Calculated properties

AsAu<sub>2</sub>Cs<sub>4</sub>Sb (Amm2), Si incorporated on the Sb sublattice (Si<sub>Sb</sub>), 1 out of 4; HSE; theoretical maximum bandgap in the neighbourhood of the Fermi energy 0.824 eV; theoretical ε(lowest unoccupied) − ε(highest occupied) 0.824 eV; total spin magnetic moment of the cell 1 μB; largest on-site spin moment 0.222 μB
Ge<sub>3</sub>SeSn<sub>2</sub>Te<sub>4</sub> (0 1 0) surface (Imm2), 12.0 Å slab; GGA-PBEsol; electron affinity χ 3.8 eV
CuNiS<sub>4</sub> (C2/c), two-dimensional structure, 1-layer-thick film; TM (remark: doubtful: the average over energy may be far from the value at the Fermi level itself, and can even change the other way); D(E) averaged from about 0.2 eV below to about 0.2 eV above E<sub>F</sub> 0.538 states/eV per atom
CdGeO<sub>4</sub>Zn (Cm); GGA-PBEsol; formation energy from the elements -1.4 eV atom⁻¹
Ga2AlB2As5 (Cm), (010) surface, 3.7 Å film; DFT-LDA; ionization potential 5.6 eV
GaN<sub>6</sub>Sc<sub>5</sub> (Pmmm), neutral Sc vacancy (V<sub>Sc</sub>) (site 1 of 3), 48-atom simulation cell, with respect to the elemental phases; r²SCAN; E<sub>f</sub> 9.7 eV
Cu<sub>3</sub>GaGe<sub>4</sub>La<sub>2</sub> (P-4m2), neutral Ga antisite on the Ge site (Ga<sub>Ge</sub>) (site 3 of 3), 30-atom simulation cell, with respect to the elemental phases; r²SCAN; E<sub>f</sub> 0.0 eV
Co<sub>3</sub>Nb<sub>2</sub>Zn<sub>2</sub> (10-11) surface (R-3m), 10.7 Å slab; SOGGA; net magnetic moment μ 0.0 μB/atom
Pd<sub>7</sub>PtW (Imm2); r²SCAN; density 13.86 g/cc; ⟨d<sub>NN</sub>⟩ 2.689 Å; unit cell dimension a 3.930 Å; b lattice parameter 8.272 Å; lattice parameter c 8.284 Å; average distance from Pt to its 12 nearest neighbors 2.783 Å
FeRh2Al8, (001) film, about 11 Å thick (on the ordered crystal's own axes), with Si for the outermost Al; r²SCAN; net magnetic moment μ 0.2 μB/atom
AlMn<sub>4</sub>Rh<sub>8</sub>Si<sub>3</sub> (Pm-3m); GGA-PBEsol; density 9.215 g/cc; ⟨d<sub>NN</sub>⟩ 2.551 Å; unit cell dimension a 5.925 Å; average distance from Al to its 8 nearest neighbors 2.594 Å; average distance from Si to its 8 nearest neighbors 2.556 Å
chalcopyrite CuAlSe2 (I-42d), Ni substituting for Cu, 10% Ni; HSE; theoretical maximum bandgap in the neighbourhood of the Fermi energy 2.198 eV; theoretical ε(lowest unoccupied) − ε(highest occupied) 2.198 eV; total spin magnetic moment of the cell 1 μB; largest on-site spin moment 0.947 μB [experiment: undoped CuAlSe2 (chalcopyrite, I-42d): band gap = 2.67 eV (298 K)]
BCaCo<sub>4</sub>Ga<sub>3</sub>Sr (C2); r²SCAN; density 5.880 g/cc; ⟨d<sub>NN</sub>⟩ 2.278 Å; unit cell dimension a 5.740 Å; b lattice parameter 9.651 Å; lattice parameter c 6.514 Å; conventional unit cell angle β 114.1 degrees
Au<sub>5</sub>Hf (0 1 0) surface (Cmmm), 6.0 Å slab; r²SCAN; work function 4.9 eV
TiSbSe4, neutral Sb vacancy in a sheet, 36-atom cell, from the pure elements; vdW-DF3-opt1 (remark: doubtful: it includes the strain energy of another functional's geometry); E<sub>f</sub> 1.7 eV
Ge<sub>2</sub>Pt<sub>3</sub>SiTi<sub>3</sub> (1 0 0) surface (Imm2), 6.2 Å slab; MACE-MPA-0 (machine-learned potential); surface energy σ 1.7 J/m^2
Ti3ZnN (P63/mmc), O substituting for N, 1 in 6; GGA-PBEsol; energy of substitution -1.5 eV
kotulskite (PdTe) (P6<sub>3</sub>/mmc); DFT-LDA; V/N 21 Å^3/atom [experiment: volume = 21.17 Å³/atom (diffraction)]
Mo<sub>3</sub>S<sub>2</sub>Se<sub>4</sub> (Cm), two-dimensional structure, 2L; rVV10; directional harmonic mean hole mass ⟨1/m<sub>h</sub>*⟩⁻¹ 1.180 mₑ
AgCaSr (1 1 0) surface (C2/m), 8.1 Å slab; HISS; work function 2.5 eV
CuSTeY (P2<sub>1</sub>/c); HISS+SOC; electron effective mass m* 0.47 mₑ
F<sub>6</sub>MoZn, Fe incorporated on the Mo sublattice (Fe<sub>Mo</sub>) in a sheet, 1 out of 4; GGA-PBEsol; total spin magnetic moment of the cell 10 μB; largest on-site spin moment 4.044 μB
Ga<sub>2</sub>In<sub>2</sub>S<sub>3</sub>Te (Pm), Mg incorporated on the In sublattice (Mg<sub>In</sub>) (6-fold site), 1 out of 8; GGA-PBEsol; energy of substitution -0.4 eV
Al<sub>5</sub>Ba<sub>5</sub>P (P-6m2), neutral Ba vacancy (V<sub>Ba</sub>) (9-fold site), 44 atoms/cell; rVV10; D(E) averaged from about 0.4 eV below to about 0.4 eV above E<sub>F</sub> 0.388 states/eV per atom